DFT results

Fe2Ni9As (P4/mmm), at 7.5 GPa; DFT (PBEsol); magnetic moment: 0.8 μB/atom
CuGaS2 (R3m); DFT (PBEsol); theoretical band gap: 0.0 eV [measured: CuGaS2 (I-42d): band gap 2.5 eV (10 K, free-exciton photoluminescence)]
Ge7C (P-43m), +1.6% biaxial strain in the (111) plane; r2SCAN meta-GGA; density of states within about 0.2 eV of the Fermi level: 0.073 states/eV per atom; energy relative to the unstrained cell: 5.899 meV/atom; mean in-plane stress, positive in tension: 3.010 GPa
COTe (R3m); PET-MAD-S 1.6+D3(BJ) (machine-learned potential); volume: 28 Å³/atom
Ge3Sc2Se3Te3 (R3m); rev-vdW-DF2; formation energy: -0.8 eV/atom
V2Ru (P-3m1); HSE06 hybrid DFT (remark: without LO-TO splitting); highest zone-center phonon: 308 cm-1
C6H4BCl3N2Se (C2/m), at 3 GPa; r2SCAN+D3(BJ) (remark: doubtful); hole mass (harmonic mean over directions): 1.846 m_e
Magnéli phase O17Ti9, -2% biaxial strain in the (010) plane; GFN1-xTB (tight binding); density of states within about 0.4 eV of the Fermi level: 0.871 states/eV per atom; energy relative to the unstrained cell: 6.595 meV/atom; mean in-plane stress, positive in tension: -6.032 GPa